LDA+U gives HfVO₄ in P4̄m2 (at 20 GPa) a highest spin magnetic moment among all atomic sites of 0.862 μ_B.
DFT-PBE predicts that CaCoO₂ in P4/mmm (-0.8% uniaxial strain along [100]) has a cell length c of 3.241 Å, a calculated density of 4.623 g/cm³, an average distance from each atom to its closest neighbor of 2.049 Å, a minimum first-shell coordination distance d_min of Ca of 2.492 Å, a longest Ca–neighbour distance in the first coordination sphere of 2.510 Å and a ⟨ε⊥⟩ of 0.285 %.
LDA+U gives WV2MoO10 in P-4 a highest spin magnetic moment among all atomic sites of 0.986 μ_B.
hybrid DFT (HSE06) predicts that a two-dimensional structure of Sn₃PbS₂Se₂ has a calculated E_gap of 1.7 eV.
DFT (LDA) gives InScO₃ in R32 (on the lattice of InGaO3) a hole effective mass (harmonic mean over directions) of 1.382 m₀.
SevenNet-0 (machine-learned potential) predicts that C15 TiCo2 in Fd-3m (+3% uniaxial strain along [001]) has an elastic strain energy of 3.564 meV atom⁻¹ and a σ (uniaxial, tension positive) of 3.070 GPa.
DFT-PBE predicts that InAl₂N₃ in Cm has an average volume per atom of 12 Å³/atom.
MACE-MPA-0 (machine-learned potential) gives TiSi2O6 in C2 an average volume per atom of 15 Å³/atom.
DFT-PBE gives SrPbIr₂O₆ in Pmn2₁ an average volume per atom of 13 Å³/atom.
DFT-PBE gives Sb₂Ga₃P₅ in R3m (remark: doubtful: it includes the strain energy of another functional's geometry) a formation enthalpy of -0.1 eV atom⁻¹.
HSE03 gives Sr₂HfZrO₆ in P4/mmm a calculated Eg^dir of 5.117 eV.
DFT-PBE gives Sr₂RuTiO₆ in I4/m a formation enthalpy of -2.5 eV atom⁻¹.
DFT-PBE predicts that PtPd₃SiGe₃ in Pm (+2% biaxial strain in the (001) plane, other dimensions held) has an electronic density of states near the Fermi level (within about 0.2 eV) of 0.277 states/eV per atom, an elastic strain energy of 11.18 meV atom⁻¹ and a half-trace of the in-plane stress tensor (compression negative) of 5.202 GPa.
DFT-PBE gives NaMgAs in P4/nmm (-1.5% uniaxial strain along [001]) an elastic strain energy of 1.004 meV atom⁻¹ and a σ (uniaxial, tension positive) of -0.827 GPa.
DFT (r2SCAN) predicts that cubic cesium lead fluoride (-2% biaxial strain in the (001) plane) has an elastic strain energy of 7.908 meV atom⁻¹ and a half-trace of the in-plane stress tensor (compression negative) of -2.688 GPa.
SCAN predicts that Ti₃Sn in Pm3̄m (-1.5% uniaxial strain along [001]) has an electronic density of states near the Fermi level (within about 0.2 eV) of 1.214 states/eV per atom and an average vF of 1.905 10⁵ m/s.
Measurements on BeSe (F-43m) find a bulk modulus of 92.2 GPa (zinc blende (B3), powder, 300 K). MACE-MPA-0 (machine-learned potential) gives B3 beryllium selenide a bulk modulus K of 86 GPa.
PET-OMAD-S (machine-learned potential) gives Hf₅ZrN₆ in C2/m a formation enthalpy of -1.9 eV atom⁻¹.
EAM (force field) gives Co₃Ni₂Cu₃Al₈ in Pmm2 (at 10 GPa) an average volume per atom of 12 Å³/atom.
vdW-DF2 gives AgCo in R3̄m (on the lattice of RhCo) a magnetic moment per atom of 0.8 Bohr magnetons per atom.
DFT-PBE gives MgZnF4 in Cmmm (-0.8% uniaxial strain along [010]) an average volume per atom of 12 Å³/atom.
DFT-PBEsol gives TiNb₃Ru₈Al₄ in R3̄m (-1.2% biaxial strain in the (0001) plane) an average volume per atom of 14 Å³/atom.
DFT-PBEsol gives CSi₇ in P3m1 a lattice constant a of 3.632 Å, a cell length c of 12.21 Å, a calculated density of 2.485 g/cm³, an average distance from each atom to its closest neighbor of 2.177 Å, a minimum first-shell coordination distance d_min of Si of 1.921 Å and a longest Si–neighbour distance in the first coordination sphere of 2.356 Å.
DFT-PBEsol predicts that AgCu2Sn in Pmn21 (-1% biaxial strain in the (001) plane) has an electronic density of states near the Fermi level (within about 0.2 eV) of 0.282 states/eV per atom and a half-trace of the in-plane stress tensor (compression negative) of -1.420 GPa.
DFT-PBEsol predicts that Ti₃CN₂ in Immm (+1.2% biaxial strain in the (010) plane) has an average volume per atom of 10 Å³/atom.
DFT-PBEsol gives Ta₂Cr₃NbC₆ in Pmmm (+1.5% uniaxial strain along [010]) a lattice constant a of 3.052 Å, a unit cell dimension b of 4.353 Å, a cell length c of 9.154 Å, a calculated density of 9.323 g/cm³, an average distance from each atom to its closest neighbor of 2.154 Å and a minimum first-shell coordination distance d_min of Nb of 2.165 Å.
MACE-MPA-0 (machine-learned potential) predicts that La₂FeCoO₆ in P1̄ has a GH of 40.02 GPa, a Hill-averaged Young's modulus of 109.0 GPa, a ν (Hill average) of 0.362, a vL (polycrystal) of 5.301 km s⁻¹, a transverse elastic wave velocity in the polycrystal of 2.468 km s⁻¹ and a θD^el of 358.0 K.
PET-OMat-S (machine-learned potential) predicts that RuCuAl₄ in P4/nmm (+2% biaxial strain in the (001) plane, other dimensions held) has an elastic strain energy of 8.991 meV atom⁻¹ and a half-trace of the in-plane stress tensor (compression negative) of 4.098 GPa.
In the lab, SrSe (NaCl type, Fm-3m) at ambient pressure shows a band gap of 3.81 eV (single crystal, 2 K, indirect, X conduction band to Gamma valence band). GW (G₀W₀@PBE) gives rock-salt strontium selenide (at 4 GPa) a calculated E_gap of 3.4 eV.
DFT-PBEsol predicts that K₂FCl in P4/mmm has an effective mass of electrons of 0.50 m₀.
DFT-PBEsol predicts that ordered Mg₀.₇₅Cd₀.₂₅S in P4̄3m has a hole effective mass (harmonic mean over directions) of 0.578 m₀.
r²SCAN+rVV10 gives Fe₄Co in I4/mmm (remark: doubtful: it includes the strain energy of another functional's geometry) a formation enthalpy of -0.1 eV atom⁻¹.